DFT results

formula	space group	system	theory	remark	result	lab value
Cl8 Mn3 Na2	R-3m, no. 166	uud spin arrangement	DFT (r2SCAN)	-	largest local spin magnetic moment μ_spin 4.456 μ_B; energy difference ΔE with respect to the FM-initialised solution -0.941 meV per Mn atom	-
Fe2 K6 O5	Cm, no. 8	-	DFT (PBEsol)	doubtful	m_e* 4.52 mₑ	-
Mo	-	-2.4% uniaxial strain parallel to [001]	SG4	-	D(E) averaged from about 0.2 eV below to about 0.2 eV above E_F 0.617 states/eV per atom; mean magnitude of the group velocity on the Fermi surface 8.037 10⁵ m/s; elastic strain energy 13.04 meV atom⁻¹; σ_uniaxial (tensile > 0) -10.76 GPa	-
N-Nb2O5	C2/m	-1.2% biaxial strain in the (001) plane	hybrid DFT (HSE06)	-	calculated bandgap energy 3.28 eV	unstrained Nb2O5 (phase not stated): band gap = 3.48 eV
C24H14N2O2S2	P2_1/c, no. 14	-	DFT-LDA	-	formation energy -0.08 eV/atom	-
orthorhombic LaTaO4	-	-	DFT (r2SCAN)	-	a-axis length 3.956 Å; unit-cell parameter b 14.73 Å; c 5.646 Å; ρ 7.749 g/cm³; nearest-neighbor distance averaged over all atoms 2.024 Å; shortest Ta nearest-neighbour distance 1.903 Å	a = 3.931, b = 14.793, c = 5.618 Å (diffraction, on the paper's own axes)
MnFe3Co2	Pm	-	DFT (PBEsol)	-	mean atomic volume 11.0 Å³ per atom	-
Mo1 S3 Se1 W1	-	nanosheet	hybrid DFT (HSE06)	doubtful	conduction band minimum below the vacuum level 4.13 eV	-
Ag3 Bi2 Ce1	P-3m1, no. 164	-	DFT-LDA	-	D(E) averaged from about 0.2 eV below to about 0.2 eV above E_F 2.305 states/eV per atom; degree of spin polarisation around E_F 92.20 %; largest local spin magnetic moment μ_spin 0.825 μ_B	-
Ag1 Au1 K2 S2	P-6m2, no. 187	P-6m2 ordering, 0% unlike pairs	DFT (PBEsol)	-	mean atomic volume 24.3 Å³ per atom	-
SnPt4S10	C2/m	at 3 GPa	r2SCAN+D3(BJ)	-	maximum first-shell bond length around sulfur 2.538 Å; relative change in volume ΔV/V_0 -7.941 %	-
C3 N4 Zr7	R-3m, no. 166	-1.5% uniaxial strain parallel to [11-20]	DFT (r2SCAN)	-	average lateral strain 0.326 %	-
C5FeO5	C2/c	-	DD-PBE0	-	calculated direct gap E_g,dir 6.934 eV	-
Mg5 Zn3	Cmmm, no. 65	-	PET-MAD-S 1.6 (machine-learned potential)	-	G_Hill 23.23 GPa; E_VRH 60.11 GPa; polycrystalline Poisson's ratio ν (Hill average) 0.294; longitudinal sound velocity v_l (polycrystalline) 4.725 km/s; isotropic aggregate V_S 2.553 km/s; Debye temperature (elastic) 320.8 K	-
C2H12F6N2Si	C2/c, no. 15	-	DFT-LDA	-	m_e* 1.00 mₑ	-
GeSc2Te4	I-4m2	-	r2SCAN+SOC	doubtful: it includes the strain energy of another functional's geometry	formation energy -0.93 eV/atom	-